Computed values

Q: What does LDA give for ZrNbN$_{2}$ [P$\bar{6}$m2] (+3.6% uniaxial strain along [11-20])?
A: The density of states within about 0.2 eV of the Fermi level is 0.431 states/eV per atom and the mean Fermi velocity is 4.156 10⁵ m/s.

Task: estimate the PET-OMat-S (machine-learned potential) result for Ga$_{4}$PbSi [R3m].
Answer: volume 22 Å³/atom

Q: What does PBE give for Al$_{6}$PAs$_{5}$ [Pm] (-4.5% biaxial strain in the (001) plane)?
A: The hole mass (harmonic mean over directions) is 0.276 m_e.

Task: estimate the LDA result for BaPbV$_{2}$O$_{6}$ [P$\bar{6}$m2] (on the lattice of BaCaV2O6) (remark: doubtful: the gap is so narrow that the bands may be crossed or inverted).
Answer: theoretical band gap 0.0 eV

Q: What does PET-OMat-S (machine-learned potential) give for WMoN$_{2}$ [P6$_{3}$/mmc] (-0.75% biaxial strain in the (0001) plane) (remark: without LO-TO splitting)?
A: The highest zone-center phonon frequency is 596 cm-1.

Task: estimate the optB88-vdW result for Hf$_{3}$TiO$_{8}$ [P$\bar{4}$m2] (remark: doubtful: it includes the strain energy of another functional's geometry).
Answer: formation energy -3.7 eV/atom

Task: estimate the WC result for a 2D sheet of NiPO₃ (on the lattice of TiPO3).
Answer: net magnetic moment 0.4 μB/atom

Q: What does PBE give for PdNi$_{2}$ [I4/mmm] (spins ferromagnetic)?
A: The volume is 12 Å³/atom.

Q: What does WC give for rock-salt ZrN [Fm-3m]?
A: The bulk modulus is 263 GPa.
Experimentally, it has a bulk modulus of 249 GPa (cubic rocksalt).

Q: What does LDA give for ScVSi2 [Pmn21]?
A: The formation energy is -0.7 eV/atom.

Task: estimate the PBE result for In3GaS4 [Cmmm] (remark: doubtful: it includes the strain energy of another functional's geometry).
Answer: formation energy -0.4 eV/atom

Task: estimate the PBE result for FeCoPtNi [Pmmm] (-1% biaxial strain in the (001) plane).
Answer: lattice constant a 3.606 Å, lattice constant b 3.627 Å, lattice constant c 3.784 Å, density 12.37 g/cm³, mean distance to the nearest neighbour 2.557 Å and shortest distance from Co to its first shell of neighbours 2.557 Å

Task: estimate the PBE result for Zn5Se2Te3 [Cm].
Answer: formation energy -0.5 eV/atom

Q: What does PBE give for GeHf$_{2}$N$_{4}$ [P2$_{1}$/m]?
A: The mean electron effective mass is 0.41 m_e.

Task: estimate the CHGNet 0.3.0 (machine-learned potential) result for hexagonal Na3P [P63/mmc].
Answer: elastic constant C44 6.00 GPa, Poisson's ratio (Hill average) 0.361, longitudinal speed of sound in a polycrystal 4.787 km/s, transverse speed of sound in a polycrystal 2.233 km/s and elastic Debye temperature 261.0 K

Task: estimate the SevenNet-l3i5 (machine-learned potential) result for ScGaAlN$_{3}$ [Imm2].
Answer: volume 10 Å³/atom

Q: What does PBE give for SrRu$_{2}$As$_{2}$ [I4/mmm] (remark: doubtful)?
A: The lattice constant c is 11.35 Å.
In the lab, it shows a = 4.171, c = 11.184 Å (ThCr2Si2-type tetragonal, powder XRD).

Task: estimate the r²SCAN result for HfZr$_{3}$O$_{8}$ [Amm2] (+0.5% biaxial strain in the (010) plane).
Answer: longest distance from O to its first shell of neighbours 2.629 Å and strain normal to the (010) plane -0.380 %

Q: What does TPSS give for SnGeS$_{2}$ [Pmn2$_{1}$] (at 8 GPa)?
A: The theoretical band gap is 0.4 eV.

Task: estimate the PBEsol result for Li$_{7}$SbO$_{6}$ [R3] (+2.4% shear strain between [1-100] and [11-20]).
Answer: theoretical band gap 3.7 eV

Q: What does PBEsol give for B2 TiRu (remark: without LO-TO splitting)?
A: The highest zone-center phonon frequency is 231 cm-1.

Task: estimate the vdW-DF-cx result for InAlAsSb [Pmm2] (at 2 GPa).
Answer: volume 23 Å³/atom

Task: estimate the PBEsol result for NbMo [Cmm2].
Answer: theoretical band gap 0.0 eV

Q: What does MACE-MPA-0+D3(BJ) (machine-learned potential) give for Ga2TeSe [R3m]?
A: The elastic constant C44 is 12.85 GPa and the Poisson's ratio (Hill average) is 0.259.